First-principles data

Calculations on Cr<sub>3</sub>Ta<sub>2</sub>C<sub>2</sub>N<sub>3</sub> (space group P3m1) (-2.25% biaxial strain in the (0001) plane, other dimensions held) with SCAN+rVV10 yield a calculated bandgap energy of 0.0 eV.
With PBEsol, we obtain for TiZr<sub>2</sub>HfO<sub>8</sub> (space group C222) (-3% biaxial strain in the (010) plane) a V/N of 13 Å3/atom.
With WC, we obtain for Pd<sub>2</sub>Pt<sub>3</sub>Co<sub>2</sub> (space group C2/m) (spins ferromagnetic) a net magnetic moment μ of 0.8 μB/atom.
Calculations on MnMoSe<sub>4</sub> (space group C2/m) with LDA yield a DOS within ~0.2 eV of E<sub>F</sub> of 0.689 states/eV per atom, a near-E<sub>F</sub> spin polarization of 5.54 % and a largest local magnetic moment (spin contribution) of 2.432 μB.
Calculations on Mo<sub>2</sub>PtSe<sub>4</sub>Te<sub>2</sub> (space group P-6m2) with r2SCAN yield a DOS within ~0.2 eV of E<sub>F</sub> of 0.240 states/eV per atom.
Calculations on C<sub>10</sub>H<sub>24</sub>N<sub>2</sub>NiO<sub>6</sub> (space group C2) with r2SCAN+rVV10 yield a lowest zone-centre optic mode frequency (negative when imaginary) of -40.54 cm-1.
Calculations on Ti (titanium) (space group P6/mmm) (+1.2% shear strain between [11-20] and [1-100]) with HSEsol yield a DOS within ~0.2 eV of E<sub>F</sub> of 0.483 states/eV per atom, a ⟨v<sub>F</sub>⟩ of 2.438 10⁵ m/s, an elastic strain energy of 0.457 meV per atom and a shear stress component of 0.794 GPa.
Calculations on W<sub>2</sub>VSi<sub>6</sub> (space group Immm) (at 16 GPa) with r2SCAN yield a V/N of 12 Å3/atom.
Calculations on Pd<sub>3</sub>Sb<sub>2</sub> (space group Ibam) with PBEsol yield a Debye characteristic temperature from elastic data of 227.7 K.
With LDA, we obtain for Ca<sub>2</sub>SiTe<sub>4</sub> (space group P2/m) a calculated bandgap energy of 0.0 eV.
Calculations on Cd<sub>6</sub>STe<sub>5</sub> (space group C2/m) with MACE-MPA-0 (machine-learned potential) yield a V/N of 29 Å3/atom.
Calculations on ReW<sub>8</sub> (space group I4/mmm) with PET-OMat-S (machine-learned potential) yield a lowest zone-centre optic mode frequency (negative when imaginary) of 109.5 cm-1.
With PET-OMat-S+D3(BJ) (machine-learned potential), we obtain for C10H18Br2N4S2Sn (space group P-1) a V/N of 11 Å3/atom. When C10H18Br2N4S2Sn (P-1) is measured, the volume is 11.75 Å³/atom (293 K, diffraction).
Calculations on Sn<sub>8</sub>CdTlZn<sub>6</sub>Ba<sub>4</sub> (space group I-42m) with PET-OMat-S (machine-learned potential) yield a formation energy per atom of -0.4 eV/atom.
Calculations on AlCoRuMo (space group Pmmm) with BEEF-vdW yield a DOS within ~0.2 eV of E<sub>F</sub> of 0.569 states/eV per atom, a ⟨v<sub>F</sub>⟩ of 4.061 10⁵ m/s, a near-E<sub>F</sub> spin polarization of 45.05 %, a largest local magnetic moment (spin contribution) of 1.238 μB, an E<sub>MCA</sub> (positive: easy axis, negative: easy plane) of 0.076 meV per atom and a magnetocrystalline anisotropy energy density (positive for an easy axis) of 0.915 MJ/m³.
With PBEsol, we obtain for SnGeSi<sub>8</sub> (space group Imm2) (+2% uniaxial strain along [001], other dimensions held) (remark: doubtful: the gap is so narrow that the bands may be inverted) an effective mass of electrons of 0.27 m0.